First-principles data

compound & symmetry & case & measured & method & remark & result \\
\hline
trigonal La₃LuO₆ & P3m1, #156 & +2.4% [0001] uniaxial strain & - & r2SCAN & - & static dielectric constant 25.3 \\
orthorhombic Li₂SrSnTe₂Se₂ & Fmm2, #42 & - & - & N12-SX & - & calculated smallest direct gap 1.749 eV \\
rhombohedral ordered AlP₀.₆Sb₀.₄ & R3m, #160 & - & - & PBEsol & without LO-TO splitting & highest zone-center phonon frequency 445 cm-1 \\
tetragonal Zr₂AgGa & P4/mmm, #123 & - & - & HSE06 & - & volume 19.2 Å³/atom \\
La2SeF2Cl2 & R-3m & +2.4% uniaxial strain along [1-100] & - & PET-MAD-S 1.6+D3(BJ) (machine-learned potential) & - & energy relative to the unstrained cell 3.671 meV/atom; uniaxial stress, positive in tension 2.130 GPa \\
orthorhombic VCr₃ & Immm, #71 & - & - & TM & - & formation energy -0.03 eV/atom \\
monoclinic Mg₂CdHgSe₄ & Pm, #6 & (100) biaxial strain, ε = +0.5% & - & r2SCAN & doubtful & mean electronic relative permittivity 5.588; long-wavelength refractive index (mean over directions) 2.364 \\
tetragonal ordered ZnS₀.₅Se₀.₅ & I4̄2d, #122 & (110) biaxial strain, ε = +0.5% & - & HSE06 & - & strain normal to the (110) plane -0.361 % \\
vacancy-ordered double perovskite Rb2SnCl6 & Fm-3m & -1% uniaxial strain along [001] & - & PBEsol & - & energy relative to the unstrained cell 0.120 meV/atom; uniaxial stress, positive in tension -0.129 GPa \\
YScIn2N4 & P4mm & -3% uniaxial strain along [001] & - & PET-OMAD-S (machine-learned potential) & - & energy relative to the unstrained cell 9.244 meV/atom; uniaxial stress, positive in tension -8.139 GPa \\
Ba2GeSe4 & P21/m & - & volume 30.72 Å³/atom (diffraction) & r2SCAN & - & volume 31.6 Å³/atom \\
cubic Mg₂Cu₆B & Fm3̄m, #225 & - & - & PBEsol & - & lowest optical phonon at the zone centre (negative if imaginary) 91.08 cm⁻¹; electron-phonon coupling constant λ 0.708; electrons' mean free path at 300 K 5.387 nm \\